With PBEsol, we obtain for GeCSi2O8 in P3 a calculated band gap of 4.04 eV.
With LDA, we obtain for tetragonal indium gallium aluminum nitride (InGaAl2N4) in No. 111 (-0.8% uniaxial strain along [001]) a mean electron mass of 0.22 electron masses.
With PET-OMAD-S (machine-learned potential), we obtain for monoclinic Al3As2Sb in No. 8 a shear modulus (Hill average) of 32.81 GPa, a Young's modulus (Hill average) of 83.33 GPa, a Poisson's ratio (Hill average) of 0.270, a Vickers hardness (empirical estimate) of 4.955 GPa, a longitudinal speed of sound in a polycrystal of 5.151 km/s and a transverse speed of sound in a polycrystal of 2.892 km/s.
Calculations on cubic SrVO3 (spins ferromagnetic) with HSEsol yield a calculated band gap of 0.00 eV.
Calculations on monoclinic HfSi5Ge6 in No. 8 with WC yield an energy of formation of 0.16 eV per atom.
With LAK, we obtain for a sheet of PbSe (+1% biaxial strain in its plane) an electron affinity of 2.73 eV.
Calculations on Rb2MoPAs in Immm with SevenNet-0 (machine-learned potential) yield a volume of 27.0 Å³ per atom.
Calculations on orthorhombic scandium indium nitride (Sc6InN7) in No. 71 with PET-MAD-S 1.6 (machine-learned potential) yield a volume of 11.5 Å³ per atom.
Calculations on HgZnAsI in P3m1 with PBE+D3(BJ) yield a lowest optical phonon at the zone centre (negative if imaginary) of 17.45 cm⁻¹.
Calculations on TlSe-type In0.5Ga0.5Se with rev-vdW-DF2 yield a volume of 25.6 Å³ per atom.
Calculations on InAlSb2 in F-43m with PBEsol yield a volume of 31.9 Å³ per atom.
With LDA, we obtain for monoclinic copper indium gallium oxide (Cu4InGa3O8) in No. 12 (+1.6% biaxial strain in the (001) plane, other dimensions held) (remark: doubtful) an energy relative to the unstrained cell of 7.961 meV/atom.
With LDA, we obtain for cubic manganese iron silicide (MnFe2Si) in No. 225 (+2% uniaxial strain along [111]) a density of states within about 0.2 eV of the Fermi level of 0.979 states/eV per atom, a mean Fermi velocity of 1.373 10⁵ m/s, a spin polarisation near the Fermi level of 97.51 % and a largest spin moment on one atom of 2.764 μB.
Calculations on 2H-AlP with PBEsol yield a lowest optical phonon at the zone centre (negative if imaginary) of 97.85 cm⁻¹, a mean electronic relative permittivity of 8.406, a long-wavelength refractive index (mean over directions) of 2.899 and a birefringence (extraordinary less ordinary index) of 0.065. When AlP (F-43m) is measured, the electronic permittivity is 7.54 and the refractive index is 2.97 (at the band gap energy).
With vdW-DF-cx, we obtain for trigonal AuSbSn2 in No. 164 (remark: doubtful) a mean Fermi velocity of 10.04 10⁵ m/s.
With rigid-ion Morse (force field), we obtain for cubic barium zirconium titanium oxide (Ba2ZrTiO6) in No. 225 (+2% biaxial strain in the (001) plane) a volume of 14.0 Å³ per atom.
Calculations on tetragonal rhenium osmium boride (Re2OsB2) in No. 127 with SevenNet-0 (machine-learned potential) yield a lowest optical phonon at the zone centre (negative if imaginary) of -55.05 cm⁻¹.
With HSE06, we obtain for trigonal ScGe2SbTe5 in No. 156 (-0.8% uniaxial strain along [1-100]) a calculated band gap of 0.63 eV.
Calculations on Ti2NbMo3 in Cmmm (+1.2% biaxial strain in the (001) plane) with MACE-MPA-0 (machine-learned potential) yield an energy relative to the unstrained cell of 3.767 meV/atom and a mean in-plane stress, positive in tension of 3.051 GPa.
Calculations on trigonal ordered In0.5Al0.5P in No. 156 with PET-MAD-S 1.6 (machine-learned potential) yield an elastic constant C44 of 29.90 GPa.
Calculations on monoclinic cadmium manganese zinc sulfide (Cd2MnZnS4) in No. 8 with PBE yield an energy of formation of -0.64 eV per atom.
With PBE, we obtain for cubic lithium niobium sulfide (Li3NbS4) in No. 215 a Poisson's ratio (Hill average) of 0.258, a longitudinal speed of sound in a polycrystal of 3.509 km/s, a transverse speed of sound in a polycrystal of 2.003 km/s and an elastic Debye temperature of 218.8 K.
With PBE, we obtain for defect stannite ZnGa2Se4 in No. 121 a calculated smallest direct gap of 1.001 eV. Experimentally, it has a band gap of 2.44 eV (defective stannite, single crystal, 0 K, temperature-dependent optical absorption).
With r2SCAN, we obtain for Zr2IrRuNi2Si4 in C222 a volume of 14.5 Å³ per atom.